Sc5SnS4 (space group R-3m) (ISPIN = 1) was studied in DFT-PBE, where its formation energy equals -1.6 eV per atom.
Within AFQMC on cohesion (with the RPA's size correction), RbKO (space group F-43m) is found to have a cohesive energy by AFQMC of 2.59 eV per atom and a share of the cohesive energy that comes from correlation of 60 %.
Within DFT (LDA), monoclinic ferroelectric Sn2P2S6 is found to have a volume of 23 Å³ per atom. When Sn2P2S6 (Pc) is measured, the volume is 22.86 Å³/atom (diffraction).
Within r2SCAN+U, CsFeF4 (space group P4/nmm) is found to have a largest atomic moment of 4.02 μB, a magnetisation of 0.00 T and a lead of parallel spins over the best other order of -94 meV per magnetic atom.
Tl2CoPdF6 (space group P4/mmm) was studied in r2SCAN+U, where its net magnetic moment equals 0.0 μB per atom.
Li2Pb2CuB4O10 (space group C2/c) was studied in DFT-r2SCAN, where its volume equals 12 Å³ per atom.
Within r2SCAN+U+rVV10, RbMnO2 (space group Pmmn) is found to have a density of 5.03 g/cm³.
Within r2SCAN+U+rVV10, MgMnBrCl3 (space group Cc) is found to have a largest altermagnetic splitting of 0.41 eV, a mean altermagnetic splitting of 0.064 eV and a lead of the best altermagnetic order over the best other of 3.1 meV per magnetic atom.